Simulation summary

At the LDA level, ordered Ga0.25Al0.75Sb0.25As0.75 (space group #156) shows an atomic volume of 23.9 Å^3/atom.
According to SCAN+rVV10, CsPbO6I (space group P312) (at 5 GPa) has an atomic volume of 17.3 Å^3/atom.
According to SevenNet-l3i5 (machine-learned potential), CrRu2Si (space group R-3m) has an atomic volume of 13.0 Å^3/atom.
At the r²SCAN level, NaNO2 (space group #5) (remark: doubtful: it relaxed to a cell whose proportions differ from the given one's by over 8%) shows an atomic volume of 13.0 Å^3/atom. Measurements on NaNO2 (Imm2) find a volume of 13.92 Å³/atom (diffraction).
At the GGA-PBEsol level, Mg4ZnCdSe6 (magnesium zinc cadmium selenide) (space group #12) shows an atomic volume of 20.3 Å^3/atom.
According to r2SCAN+rVV10, ordered PtSi0.75Ge0.25 (space group #6) has an atomic volume of 15.3 Å^3/atom.
According to r2SCAN+SOC, YZrAl6 intermetallic (space group #187) has an atomic volume of 18.2 Å^3/atom.
At the r²SCAN level, Ca2FeO2F2 (space group #139) shows an atomic volume of 12.8 Å^3/atom.
According to PBEsol+U, EuSi2 (europium silicide) (space group #191) (remark: not the ground state) has an atomic volume of 20.4 Å^3/atom. Experimentally, it has a volume of 21.24 Å³/atom (diffraction).
According to LDA, B3N2P (space group #119) (under 6 GPa pressure) has an atomic volume of 7.3 Å^3/atom.
At the PET-OMAD-S (machine-learned potential) level, In5N3As2 (space group #5) shows an atomic volume of 19.7 Å^3/atom.
At the rev-vdW-DF2 level, BaYNi2Si2 (barium yttrium nickel silicide) (space group #99) shows an atomic volume of 20.6 Å^3/atom.
According to MS-B86bl, HfCoP (space group P-6m2) has an atomic volume of 14.1 Å^3/atom.
At the MS-PBEl level, BeCdO2 (beryllium cadmium oxide) (space group #122) (under 12 GPa pressure) shows an atomic volume of 9.9 Å^3/atom.
According to SevenNet-0 (machine-learned potential), MnIn intermetallic (space group #191) (+2% strain applied along the [11-20] axis) has an atomic volume of 19.9 Å^3/atom.
At the GGA-PBEsol level, KHCl2 (space group #166) shows an atomic volume of 30.3 Å^3/atom.
At the PET-OMAD-S+D3(BJ) (machine-learned potential) level, XeF2 (space group I4/mmm) shows an atomic volume of 20.7 Å^3/atom.
At the GGA-PBEsol level, Sr2Ni4Si3Ge (space group Amm2) shows an atomic volume of 16.4 Å^3/atom.
According to r2SCAN+D4, SrGa4O7 (strontium gallium oxide) (space group #15) has an atomic volume of 14.1 Å^3/atom. When it is measured, the volume is 14.11 Å³/atom (diffraction).
According to PET-OMAD-S (machine-learned potential), BaTl2Te4 (barium thallium telluride) (space group #125) has an atomic volume of 36.6 Å^3/atom.
According to PET-MAD-S 1.6+D3(BJ) (machine-learned potential), Rb2CdF2Cl2 (space group #139) (under 4.5 GPa pressure) has an atomic volume of 20.9 Å^3/atom.
At the r2SCAN+SOC level, BaLaPd2 intermetallic (space group #123) shows an atomic volume of 27.0 Å^3/atom.
According to PET-OMat-S (machine-learned potential), Ag10InSn intermetallic (space group #12) (-1.5% (001) biaxial strain) has an atomic volume of 18.7 Å^3/atom.
According to HSE, BaZrN2 (barium zirconium nitride) (space group #122) has an atomic volume of 19.3 Å^3/atom.
According to r2SCAN+D3(BJ), KInSe2 (potassium indium selenide) (space group #164) has an atomic volume of 26.8 Å^3/atom. Experimentally, KInSe2 (C2/c) has a volume of 31.17 Å³/atom (diffraction).
At the GGA-PBEsol level, La2SeSF2 (space group #44) shows an atomic volume of 20.0 Å^3/atom.
According to GGA-PBEsol, CaIrRuSi2 (calcium iridium ruthenium silicide) (space group #119) has an atomic volume of 16.5 Å^3/atom.
According to PBEsol+D3(BJ), RbAsTe2 (space group #160) has an atomic volume of 31.8 Å^3/atom.
At the optB86b-vdW level, TiNi2 intermetallic (space group #227) (+1.6% strain applied along the [001] axis) shows an atomic volume of 12.4 Å^3/atom.
According to r2SCAN+SOC, TaNb2Mo5 intermetallic (space group #139) has an atomic volume of 16.4 Å^3/atom.
According to HSE12s+SOC, Ti3WPd2 (space group Cmmm) (at 1.5 GPa) has an atomic volume of 15.4 Å^3/atom.
At the LDA level, CaPtFeSi2 (calcium platinum iron silicide) (space group #119) shows an atomic volume of 15.5 Å^3/atom.